| formula | space group | case | theory | result | measured |
|---|---|---|---|---|---|
| ordered Si0.25Ge0.75O2 | C2 | neutral O vacancy (V(O)) (site 3 of 4), 24-atom supercell, referenced to the pure elements | SevenNet-l3i5 (machine-learned potential) | defect formation energy 3.15 eV | - |
| aragonite-type lead carbonate | - | - | DFT (PBEsol) | lattice parameter along the a axis 6.068 Å; b lattice parameter 5.156 Å; lattice parameter c 8.479 Å; mass per unit volume 6.690 g cm⁻³; mean nearest-neighbour distance 1.550 Å; smallest interatomic separation 1.294 Å | a = 6.147, b = 5.183, c = 8.499 Å (diffraction, on the paper's own axes), density 6.6 g/cm³ (cerussite, 298 K) |
| wurtzite mercury selenide (10-10) | - | slab thickness = 3.8 Å | DFT (PBEsol) | ionization potential 5.29 eV | HgSe (F-43m): ionisation energy 5.8 eV (photoelectric threshold) |
| ordered Mg0.5Hg0.5I2 | P2_1/m | 2D slab, 1-layer slab | PBE+D3(BJ) | heat of formation -0.84 eV per atom | - |
| LiSn2As2 | R-3m | - | DFT (r2SCAN) | theoretical band gap 0.00 eV | - |
| ordered InSb0.5As0.5 | P-4m2 | - | DFT (r2SCAN) | Γ-point frequency of the computational cell's topmost phonon branch 195.6 cm-1; excess enthalpy over a mechanical mixture of F-43m InAs and F-43m InSb 24.49 meV per atom | - |
| Cu2SnS3 | Cc | (010) surface, 5.6 Å film | DFT (PBE) | work function 4.92 eV | - |
| PbCdBr4 | P2/m | neutral Cd vacancy (V(Cd)), 24-atom simulation cell | rev-vdW-DF2 | average displacement of first-nearest-neighbor atoms away from the defect site 0.144 Å; maximum change in position of a host atom 0.200 Å | - |